[PBE0@PBE] α-plumbous fluoride (Pnma), (010) face, 3.9 Å film: EA = 1.69 eV
[PBE] WZ indium monophosphide, (10-10) face, 10.9 Å film: EA = 4.19 eV [experiment: InP (zincblende, F-43m): electron affinity 4.38 eV]